Simulation summary

crystal  space group  case  method  remark  volume per atom [Å³/atom]  experimental value
HgZnSeTe  R3m  uniaxial [112̄0] strain of +1%  PET-OMAD-S+D3(BJ) (machine-learned potential)  -  27.4  -
GaAlBAs₃  P3m1  -  PET-MAD-S 1.6 (machine-learned potential)  -  19.8  -
Sc₆BSnSi  P6̄  -  revPBE  -  20.6  -
WMo₃Se₂Te₆  Cm  uniaxial [010] strain of -1.5%  rev-vdW-DF2  -  24.1  -
Cr₅In₃Ge  P3̄c1  -  PBE  -  17.2  -
MgCd₄Zn₃O₈  Pm  uniaxial [001] strain of +1.2%  PBEsol  -  13.9  -
ScTaCl8  P2  +2% biaxial strain in the (001) plane  PBE+D3(BJ)  doubtful  27.5  -
ScCu₂  I4/mmm  -  SevenNet-l3i5 (machine-learned potential)  -  15.3  -
Mg3Co3B4O12  R3  -  PBE+U  -  11.0  -
K₂Na₂OI₂  I4/mmm  (001) biaxial strain, ε = +3.6%  PBEsol  -  31.7  -
TaAgO3  Pm-3m  -  MACE-MPA-0 (machine-learned potential)  -  13.7  TaAgO3 (R3c): volume 12.10 Å³/atom (diffraction)
Ge5Si3  Cm  +1% biaxial strain in the (001) plane  GFN1-xTB (tight binding)  -  23.7  -
HfTiSe₂Te₂  P3m1  (0001) biaxial strain, ε = -0.5%  r2SCAN+D3(BJ)  -  26.0  -
Gd₂Fe₁₂Co₃Al₂  R3̄m  -  PBE+U  -  13.6  -
BaCl₂  P6̄2m  uniaxial [0001] strain of -3%  PBEsol  -  28.1  unstrained BaCl2 (Fm-3m): volume 32.95 Å³/atom (diffraction)
KLaHf₂O₆  Pmm2  -  MACE-MPA-0 (machine-learned potential)  -  14.1  -
Li₃GeC₂  Imm2  -  PBE  -  15.4  -
Pb₂ZrTiO₆  P4/mmm  -  PBE  -  13.6  -
Cd2SSe  P3m1  P3m1 order with 38% unlike pairs  PBEsol  -  26.5  -
vacancy-ordered double perovskite Cs₂PtCl₆  Fm3̄m  -  PET-MAD-S 1.6 (machine-learned potential)  -  30.7  volume 29.35 Å³/atom (diffraction)
LaScSi₂O₇  C2  12 GPa  PBE  -  12.0  -
t-Te  -  (0001) biaxial strain, ε = +0.5%  PBE  -  35.3  unstrained Te (P3121): volume 33.99 Å³/atom (diffraction)
Ag5PBr2  R-3m  -  PBEsol  -  21.6  -
AlB₇N₈  Imm2  -  PBE+D3(BJ)  -  9.5  -